Calculated properties

When cubic lithium copper titanium selenide (LiCu3TiSe4) (space group P-43m) is calculated with rev-vdW-DF2, the formation energy per atom is -0.68 eV atom⁻¹. We ran r2SCAN on orthorhombic Au2K2SeS (space group Pmc2_1) (remark: doubtful: two programs disagree under PBEsol) and found that its b is 5.921 angstrom and its mean nearest-neighbour (NN) distance of sulfur for a coordination number of 2 is 2.329 angstrom. When rhombohedral ordered GaP0.5Sb0.5 (space group R3m) (-2.4% [0001] uniaxial strain) is calculated with PBEsol, the cell volume per atom is 23.9 Å3/atom. When rhombohedral scandium calcium bismuth oxide (ScCa2BiO6) (space group R3) (+3.38% shear deformation between [0001] and [11-20]) is calculated with r2SCAN, the strain energy E_s is 3.463 meV per atom and the tangential stress is 2.478 GPa. We ran r2SCAN on Hf4TaNbC6 (space group C2/m) and found that its density of electronic states g(E) within roughly 0.4 eV on either side of the Fermi level is 0.229 states/eV per atom. When trigonal calcium magnesium phosphide (CaMg2P2) (space group P-3m1) is calculated with MACE-MPA-0 (machine-learned potential), the Hill shear modulus is 41.05 GPa, the E_Hill is 101.5 GPa, the elastic stiffness coefficient c11 is 120.4 GPa, the elastic stiffness coefficient c12 is 47.18 GPa, the elastic stiffness coefficient c13 is 32.82 GPa and the elastic stiffness coefficient c33 is 111.8 GPa. We ran LDA on rhombohedral Ga4CdSb4S (space group R3m) (remark: doubtful: it includes the strain energy of another functional's geometry) and found that its formation energy per atom is -0.21 eV atom⁻¹. We ran rSCAN on half-Heusler BiNiY (space group F-43m) and found that its cell volume per atom is 22.3 Å3/atom. When Ta2VMo2 (space group R-3m) is calculated with PBEsol (remark: without LO-TO splitting), the top zone-centre optical mode is 233 cm⁻¹. When Mg3Zn5S5Te3 (space group P3m1) is calculated with PET-OMat-S (machine-learned potential), the bulk modulus is 50 GPa. We ran HSE06 on tetragonal niobium chromium nitride (NbCrN) (space group P4/nmm) (+4.5% shear deformation between [100] and [001]) and found that its lowest optical phonon frequency at Γ (imaginary shown as negative) is 146.0 cm⁻¹. We ran PBEsol on trigonal potassium lithium cadmium telluride (KLiCdTe2) (space group P3m1) and found that its average electron effective mass is 0.13 mₑ. We ran rVV10 on tetragonal lithium cadmium tin telluride (Li2CdSnTe4) (space group I-4) and found that its average electron effective mass is 0.38 mₑ. When tetragonal digallium pentatelluride (Ga2Te5) (space group I4/m) (+2.4% biaxial strain parallel to (001)) is calculated with DD-PBE0, the calculated minimum direct band gap is 1.616 eV. Experiment gives Ga2Te5 (I4/m) a smallest direct gap of 1.36 eV (film, optical absorption corrected for scattering). We ran TASK on orthorhombic beryllium mercury zinc telluride (BeHgZnTe3) (space group Imm2) and found that its average electron effective mass is 0.15 mₑ. When AlIn2Se2P2 (space group C2/m) is calculated with r2SCAN (remark: without LO-TO splitting), the top zone-centre optical mode is 316 cm⁻¹. We ran PBEsol on tetragonal BaSrSn intermetallic (space group P4/nmm) (remark: without LO-TO splitting) and found that its top zone-centre optical mode is 136 cm⁻¹. We ran WC on hexagonal lutetium gold silicide (LuAuSi) (space group P6_3/mmc) and found that its cell volume per atom is 19.3 Å3/atom. When LuAuSi (P-6m2) is measured, the volume is 18.79 Å³/atom (diffraction). We ran WC on Y4AuZn (space group P4/mmm) and found that its cell volume per atom is 25.1 Å3/atom. When orthorhombic SrAgIn intermetallic (space group Imm2) is calculated with PBEsol, the Debye temperature derived from elastic moduli is 197.5 K. When tetragonal CdPb4S3Se2 (space group I4mm) is calculated with MACE-MPA-0 (machine-learned potential), the lowest optical phonon frequency at Γ (imaginary shown as negative) is -30.26 cm⁻¹. When monoclinic In2ZnCu2Se4S (space group Cm) is calculated with PBEsol, the cell volume per atom is 23.0 Å3/atom. When rhombohedral gallium aluminum sulfide (GaAlS3) (space group R3c) is calculated with r2SCAN, the hole effective mass (harmonic mean over directions) is 0.635 mₑ, the Hill shear modulus is 46.57 GPa, the E_Hill is 121.4 GPa, the elastic stiffness coefficient c11 is 180.1 GPa and the elastic stiffness coefficient c12 is 79.70 GPa. We ran r2SCAN on Ta3PtN (space group Pmmm) and found that its cell volume per atom is 14.8 Å3/atom.